Calculated properties

When half-Heusler HfNiSi (at 16 GPa) is calculated with PBEsol, the calculated direct gap Eg,dir is 1.030 eV.
When NbMoO5 (Amm2) is calculated with PBEsol, the magnetic moment per atom is 0.08 μB per atom.
When orthorhombic K2PdO2 (Immm) is calculated with PBEsol, the modulus of rigidity (Hill average) is 14.57 GPa, the E_Hill is 40.30 GPa, the νH is 0.383, the speed of sound (longitudinal, polycrystalline) is 4.244 km/s and the polycrystalline transverse sound velocity is 1.850 km/s.
In the lab, unstrained Cr2O3 (corundum, R-3c) shows an ordered moment of 2.8 μB (for Cr, neutron diffraction). We ran RPBE on eskolaite (chromium(III) oxide) (+2.4% shear strain between [11-20] and [1-100]) and found that its maximum local spin moment is 2.454 μ_B.
When CaPbSn2O6 (Pmm2) (at 2.5 GPa) is calculated with PBE, the effective mass of electrons is 0.25 m0.
We ran PBEsol on rhombohedral CdSi2 (R-3m) and found that its lowest ω_opt(Γ) (< 0 if imaginary) is 48.33 cm^-1.
When monoclinic Co7Cu (C2/m) is calculated with AM05, the magnetic moment per atom is 1.41 μB per atom.
When trigonal W2MoO9 (P-3m1) is calculated with PBE (remark: doubtful), the effective mass of electrons is 0.23 m0.
When WTaCAl (R3m) is calculated with LDA, the calculated bandgap is 0.00 eV.
In the lab, SrZn2 (Imma) shows a volume of 24.28 Å³/atom (diffraction). When cubic SrZn2 (Fd-3m) is calculated with revPBE, the mean atomic volume is 24.1 A^3/atom.
We ran PBE on orthorhombic GeHf3O8 (Cmcm) and found that its E − E(Pmmm ordering) is -9.676 meV atom⁻¹.
We ran PBE on Cs2S (Fm-3m) and found that its ε(0) is 7.6.
When Cu2CoSnS4 (Fmm2) (+1% uniaxial strain along [001]) is calculated with PBEsol, the maximum local spin moment is 1.823 μ_B, the total energy per atom referenced to zero strain is 0.231 meV atom⁻¹ and the uniaxial stress σ (positive in tension) is 0.508 GPa.
We ran SevenNet-0 (machine-learned potential) on NiCuAl2 (P4/mmm) (remark: doubtful: it relaxed to a cell whose proportions differ from the given one's by over 8%) and found that its bulk elastic modulus is 107 GPa.
When cubic Co2CrGa (Fm-3m) is calculated with PBEsol, the elastic stiffness constant C12 is 205.7 GPa, the elastic stiffness constant C44 is 151.9 GPa, the maximum local spin moment is 1.536 μ_B and the νH is 0.336.
We ran rVV10 on PbCdSeTe (R3m) (on the lattice of PbZnSeTe) and found that its calculated direct gap Eg,dir is 0.330 eV.
We ran MACE-MPA-0 (machine-learned potential) on trigonal CdGeCO (P3m1) and found that its mean atomic volume is 15.2 A^3/atom.
When monoclinic HfPtS2Se2 (P2/m) (+3.38% shear strain between [001] and [010]) is calculated with GW (G0W0 from PBE), the calculated direct gap Eg,dir is 1.308 eV.
When La2CoIn5Ga5 (I-4m2) is calculated with r²SCAN, the E_f is -0.33 eV per atom.
When trigonal TiCoNiSi6 (P3m1) (+2% uniaxial strain along [11-20]) is calculated with PBE, the cell length a is 3.683 angstrom, the unit-cell parameter c is 10.83 angstrom, the density is 4.298 g/cm3, the average nearest-neighbour interatomic distance is 2.335 angstrom, the shortest center-to-vertex distance in the Ti coordination polyhedron is 2.611 angstrom and the longest Ti bond length in the first coordination shell is 2.842 angstrom.
When a sheet of BiSbTe3 is calculated with r²SCAN+D3(BJ) (remark: doubtful), the electron affinity (EA) is 4.29 eV.
We ran PBEsol+D3 on tetragonal Ba2ZnN2 (I4/mmm) (-1% biaxial strain in the (100) plane) (remark: doubtful: the gap is so narrow that the bands may be inverted) and found that its harmonic mean of the directional hole effective masses is 0.627 m0.
When MgZnO2 (P-4m2) (-2.4% biaxial strain in the (110) plane) is calculated with PBE, the strain along the (110) plane normal is 3.226 %.
We ran PET-OMat-S (machine-learned potential) on hexagonal ordered Cd0.5Zn0.5 (P-6m2) and found that its E_f is 0.09 eV per atom.